Computed values

hexagonal tungsten rhenium selenide WReSe4 [P-6m2, No. 187] by PBE+D3(BJ) → mean atomic volume 20 Å³/atom
tetragonal Fe2Mn intermetallic [I4/mmm, No. 139], -3% strain applied along the [110] axis by LAK (remark: doubtful) → mean atomic volume 14 Å³/atom
RuNiSi2 [P21], -1% biaxial strain in the (001) plane by DFT-PBEsol → mean atomic volume 12 Å³/atom
trigonal Si2GeSn [P3m1, No. 156] by DFT (r2SCAN) → mean atomic volume 24 Å³/atom
rock-salt LiCl [Fm-3m] by CHGNet 0.3.0+D3(BJ) (machine-learned potential) → mean atomic volume 16 Å³/atom; vs observed: volume 17.00 Å³/atom (diffraction)
cubic TiAs (titanium arsenide) [Fm-3m, No. 225] by DFT-PBE → mean atomic volume 17 Å³/atom
rhombohedral cadmium mercury zinc sulfide CdHgZn3S5 [R3m, No. 160] by DFT (r2SCAN) → mean atomic volume 22 Å³/atom
Mg4SSeTe2 [I4/mmm] by PET-OMAD-S (machine-learned potential) → mean atomic volume 22 Å³/atom
Cr2SbTe [P-6m2], +2.4% biaxial strain in the (0001) plane by SevenNet-0 (machine-learned potential) → mean atomic volume 22 Å³/atom
PbSi5 [P3m1] by DFT-PBEsol → mean atomic volume 23 Å³/atom
rhombohedral Cd2SeTe [R3m, No. 160], under biaxial strain of -2% in the (0001) plane by revPBE+D3(BJ) → mean atomic volume 31 Å³/atom
trigonal hafnium tantalum vanadium nitride HfTaV4N6 [P3m1, No. 156], under biaxial strain of -0.8% in the (10-10) plane by DFT (r2SCAN) → mean atomic volume 9 Å³/atom